DFT results

Task: estimate the DFT-PBEsol result for tetragonal RhO₂ (rhodium oxide) in I4₁/amd (remark: doubtful).
Answer: ΔHf -0.72 eV/atom
As measured, RhO2 (P42/mnm) has a formation enthalpy of -244.9 kJ/mol, or -0.8462 eV/atom (powder, 298.15 K, solid-state EMF cell).

Task: estimate the DFT-PBE result for cubic perovskite CsCaBr₃.
Answer: lowest zone-center optical phonon frequency (negative if imaginary) 30.78 cm⁻¹

Task: estimate the LDA+SOC result for orthorhombic GaB₃N₂As₂ in Pmm2.
Answer: theoretical Eg 0.19 eV

Task: estimate the SevenNet-l3i5 (machine-learned potential) result for L12 Fe₃Ge (remark: without LO-TO splitting).
Answer: highest-frequency Γ mode without LO–TO splitting 197 cm⁻¹

Task: estimate the PET-OMAD-S (machine-learned potential) result for tetragonal Y₆AlC₂Pb in P4/mmm.
Answer: ΔHf -0.57 eV/atom

Q: What does rev-vdW-DF2 give for Ge8SSe7 in Cm (+1.6% biaxial strain in the (001) plane) (remark: doubtful)?
A: The directionally averaged hole effective mass (harmonic mean) is 0.431 m₀.

Task: estimate the DFT-PBE result for cubic Fe-Pt-Ni compound FePtNi₆ in Fm3̄m.
Answer: lowest zone-center optical phonon frequency (negative if imaginary) 104.7 cm⁻¹

Task: estimate the DFT (r2SCAN) result for cubic Nb₄CN₃ in Pm3̄m (remark: doubtful).
Answer: electronic density of states near the Fermi level (within about 0.2 eV) 0.492 states/eV per atom

Task: estimate the GFN1-xTB (tight binding) result for orthorhombic AlB₃N₄ in Pmm2 (at 3 GPa).
Answer: cell volume per atom 9.9 Å³ per atom

Q: What does DFT (LDA) give for trigonal Pb₃SSeTe in P3m1?
A: The ΔHf is -0.57 eV/atom.

Task: estimate the PW91 result for orthorhombic WTi₃O₈ (tungsten titanium oxide) in C222 (+3% biaxial strain in the (010) plane).
Answer: max. atomic spin moment ms 0.284 μ_B

Task: estimate the DFT-PBE result for AuCu3-type LuGa₃ (+4.5% uniaxial strain along [111], other dimensions held).
Answer: avg. NN distance rNN 2.980 Å, minimum first-shell distance around Ga 2.980 Å and maximum first-shell bond length around gallium 3.070 Å

Task: estimate the DFT-PBEsol result for rhombohedral YInAlGaO₆ in R3 (+1% biaxial strain in the (0001) plane, other dimensions held).
Answer: directionally averaged hole effective mass (harmonic mean) 2.112 m₀, strain-induced change in total energy 3.232 meV atom⁻¹ and average in-plane stress (tensile positive) 4.764 GPa

Q: What does DFT-PBE give for rhombohedral ordered Ga₀.₅Al₀.₅P in R3m (+3.6% biaxial strain in the (0001) plane, other dimensions held)?
A: The strain-induced change in total energy is 31.85 meV atom⁻¹ and the average in-plane stress (tensile positive) is 6.171 GPa.

Q: What does PET-OMat-S (machine-learned potential) give for rhombohedral TiCrCSi in R3m?
A: The cell volume per atom is 11.9 Å³ per atom.

Task: estimate the DFT-PBEsol result for a 2D sheet of CrMoO₆ (chromium molybdenum oxide) (remark: doubtful).
Answer: electron affinity χ 7.41 eV